Calculated properties

[r²SCAN+rVV10] antifluorite Na₂S: V/N = 23 Å3/atom [experiment: volume 23.39 Å³/atom (diffraction)]
[r²SCAN+rVV10] CrAuSeS (R3m, rhombohedral): V/N = 20 Å3/atom
[HSE06] SnRa₂O₄ (I4/mmm, tetragonal): V/N = 17 Å3/atom
[r²SCAN+rVV10] NbOBrF (Imm2, orthorhombic): V/N = 18 Å3/atom
[PBEsol] ordered PdHg₀.₅Zn₀.₅ (I4/mmm, tetragonal): V/N = 15 Å3/atom
[HSE06+D3] OsB₂ (P6₃/mmc, hexagonal): V/N = 9 Å3/atom [experiment: OsB2 (Pmmn): volume 9.18 Å³/atom (diffraction)]
[r2SCAN] ordered Zr₀.₅Ti₀.₅O₂ (I4̄m2, tetragonal): V/N = 13 Å3/atom
[r2SCAN] BaSbO3 (P-1): V/N = 16 Å3/atom